| crystal | symmetry | system | theory | result | experimental value |
|---|---|---|---|---|---|
| Ba$_2$O$_5$Sc$_2$ | P4/mmm | - | r2SCAN meta-GGA | calculated energy band gap 1.92 eV | - |
| F$_3$LiV | R3c | transition: Curie | PBE force theorem, mean field | Curie temperature T$_C$ in the mean-field approximation (force theorem) 17 K | - |
| AlMn$_6$Si$_5$Y | P4mm | - | r2SCAN meta-GGA | formation energy from the elements -0.39 eV/atom | - |
| BeIn$_2$S$_4$ | I$\bar{4}$2m | - | r2SCAN meta-GGA | volumetric mass density 3.81 g/cc; crystal binding energy relative to isolated atoms 3.79 eV/atom | - |
| C$_2$GaMo$_2$Zr | P6$_3$/mmc | treated as non-magnetic | r2SCAN meta-GGA | volumetric mass density 8.00 g/cc; crystal binding energy relative to isolated atoms 6.27 eV/atom; electronic DOS g(E$_F$) 0.46 per eV per atom | - |
| MnNiO$_6$Pr$_2$ double perovskite | - | - | r2SCAN meta-GGA | modulus of rigidity 83 GPa; Young's modulus 216 GPa | - |
| Br$_3$I$_3$Rb$_2$ | Pmc2$_1$ | - | r2SCAN+rVV10 | atomic volume 37.7 Å^3/atom | - |
| B2O3 | R3 | - | r2SCAN meta-GGA | atomic volume 20.5 Å^3/atom | B2O3 (P3121): volume 9.05 Å³/atom (diffraction) |
| BrH$_2$N$_3$Sr$_6$ | P$\bar{3}$m1 | - | r2SCANh | formation energy from the elements -1.00 eV/atom | - |
| FeNbF6 | P-1 | - | G0W0@HSE06 | minimum spin-conserving direct band gap (HSE06+G0W0) 4.56 eV; exchange splitting of the conduction band minimum from G0W0 on top of HSE06 0.43 eV; bandgap from single-shot GW on top of HSE06 4.43 eV; VBM exchange splitting ΔE$_{ex}$ (G₀W₀/HSE06) 2.68 eV | - |
| AgSTl | P4/nmm | - | r2SCAN+rVV10 | magnetic moment per atom 0.00 μB/atom | - |
| Lu$_2$MgO$_4$ | Fd$\bar{3}$m | - | r2SCANh | atomic volume 13.5 Å^3/atom | - |